Calculated properties

r2SCAN run on BeHgSi2P4 in I-4 (remark: doubtful) finished: m_e* = 0.42 mₑ
r2SCAN run on BaGa3Cd in I4mm finished: crystallographic density D_x = 6.339 g cm⁻³, average nearest-neighbor distance ⟨d_NN⟩ = 2.865 angstrom, unit cell dimension a = 4.606 angstrom, unit cell dimension c = 11.33 angstrom, average Cd-site bond length (5 nearest neighbors) = 2.767 angstrom
r2SCAN run on cubic YbNi4Cd in F-43m, -2% biaxial strain in the (111) plane finished: average DOS within approximately ±0.2 eV of the Fermi level = 2.604 states/eV per atom, energy difference ΔE with respect to the unstrained lattice = 9.784 meV/atom, half-trace of the in-plane stress tensor (compression negative) = -5.911 GPa
PBEsol run on rhombohedral NaLaHfSnO6 in R3 finished: static k value = 34.7
r2SCAN+D3(BJ) run on tetragonal XeCl2 in I4/mmm (remark: doubtful: two programs disagree under rVV10) finished: calculated E_gap = 3.10 eV
HSE06 run on rhombohedral NiCN2 in R-3m finished: magnetic moment = 0.00 μB per atom
r2SCAN run on rhombohedral Pb4SnS4Se in R-3m, -2% biaxial strain in the (0001) plane finished: unit cell dimension a = 4.146 angstrom, unit cell dimension c = 52.88 angstrom, crystallographic density D_x = 7.307 g cm⁻³, average nearest-neighbor distance ⟨d_NN⟩ = 2.958 angstrom, shortest Se–neighbor distance in the first coordination shell = 3.046 angstrom, distance from selenium to the furthest atom in its first coordination sphere = 3.046 angstrom
HSE06 run on Ra2HgSeO6 in Fm-3m finished: mean atomic volume = 14.5 Å³ per atom
MACE-MPA-0 (machine-learned potential) run on monoclinic Tl2HSeBr in P2_1/m (remark: doubtful: it relaxed to a cell whose proportions differ from the given one's by over 8%) finished: mean atomic volume = 31.0 Å³ per atom
HSE06 run on θ-MnN in I4/mmm, -3% uniaxial strain along [110] finished: calculated E_gap = 0.00 eV
r2SCAN run on orthorhombic Nb2Ni in Fmmm finished: unit cell dimension a = 3.555 angstrom, b-axis lattice constant = 4.194 angstrom, unit cell dimension c = 12.38 angstrom, crystallographic density D_x = 8.796 g cm⁻³, average nearest-neighbor distance ⟨d_NN⟩ = 2.610 angstrom
SCAN+rVV10 run on tetragonal ZrSiTe in P4/nmm finished: calculated E_gap = 0.00 eV
r2SCAN run on YPt2Al3 in P6/mmm finished: room-temperature resistivity = 23.3 μΩ-cm
BEEF-vdW run on rhombohedral Na5Ge2 in R-3m finished: average DOS within approximately ±0.2 eV of the Fermi level = 0.285 states/eV per atom
HSE06 run on orthorhombic GeSi2 in Imma, -1% biaxial strain in the (001) plane finished: calculated E_gap = 0.93 eV
HSE06 run on orthorhombic BaAg3Sn in Fmm2 finished: calculated E_gap = 0.00 eV
HSE06 run on orthorhombic SrFeCoSi2 in F222 finished: mean atomic volume = 16.7 Å³ per atom
PET-OMAD-S+D3(BJ) (machine-learned potential) run on tetragonal ordered Sr0.5Ca0.5Te in P4/mmm finished: mean atomic volume = 32.0 Å³ per atom
WC run on trigonal SrPbSO6 in P312, on the lattice of CaPbSO6 finished: lowest optical phonon frequency at Γ (imaginary shown as negative) = -63.21 cm⁻¹
r2SCAN run on orthorhombic MnSiO3 in Pmma (remark: not the ground state; doubtful: it includes the strain energy of another functional's geometry) finished: formation energy per atom = -2.52 eV/atom; vs experiment: MnSiO3 (rhodonite, P-1): formation enthalpy -1320.9 kJ/mol, or -2.738 eV/atom (298.15 K)
PBEsol run on RbCu4P3 in R-3m (remark: without LO-TO splitting) finished: highest phonon wavenumber at q = 0 (without LO–TO splitting) = 340 cm⁻¹
LAK run on cubic Mo3Cr in Pm-3n finished: mean atomic volume = 15.4 Å³ per atom
PBEsol run on rock-salt RbI in Fm-3m finished: arithmetic mean of the Voigt and Reuss shear moduli = 5.30 GPa, Hill-averaged Young's modulus = 13.71 GPa, elastic stiffness constant C11 = 27.36 GPa, elastic stiffness constant C12 = 2.93 GPa, elastic stiffness constant C44 = 2.79 GPa; vs experiment: shear modulus 5.03 GPa (NaCl structure, polycrystal, 298 K, Voigt-Reuss-Hill average of single-crystal constants, from single-crystal elastic constants), Young's modulus 13 GPa (polycrystal, 298 K), C11 25.6 GPa (rock-salt, single crystal, 300 K), C12 3.776 GPa (300 K), C44 2.8 GPa (295 K)
optB86b-vdW run on Hf2O in Pnnm finished: average DOS within approximately ±0.2 eV of the Fermi level = 0.311 states/eV per atom
r2SCAN run on tetragonal CsNaMg2P2 in P4mm finished: calculated E_gap = 1.56 eV
PBEsol run on monoclinic Cd6S3SeTe2 in C2/m finished: average Cd-site bond length (6 nearest neighbors) = 2.828 angstrom
HSE06 run on tetragonal ordered LiIn0.75Ga0.25 in P4/mmm (remark: doubtful) finished: average DOS within approximately ±0.2 eV of the Fermi level = 0.249 states/eV per atom
LDA run on rhombohedral WS2, +1.2% uniaxial strain along [11-20] finished: energy difference ΔE with respect to the unstrained lattice = 1.836 meV/atom, longitudinal stress in uniaxial tension (+) or compression (−) = 2.857 GPa
r2SCAN+SOC run on LuCu4In in F-43m finished: calculated E_gap = 0.00 eV
vdW-DF run on wurtzite CdSe in P63mc, +1% biaxial strain in the (10-10) plane finished: mean atomic volume = 31.2 Å³ per atom; vs experiment: unstrained CdSe (P63mc): volume 28.05 Å³/atom (diffraction)
r2SCAN+D3(BJ) run on CCl2F2 in Fdd2, at 3 GPa (remark: without LO-TO splitting) finished: highest phonon wavenumber at q = 0 (without LO–TO splitting) = 1123 cm⁻¹
r2SCAN+D3(BJ) run on CdI2-type SiS2 in P-3m1, -0.5% uniaxial strain along [11-20] finished: energy difference ΔE with respect to the unstrained lattice = 0.314 meV/atom, longitudinal stress in uniaxial tension (+) or compression (−) = -1.060 GPa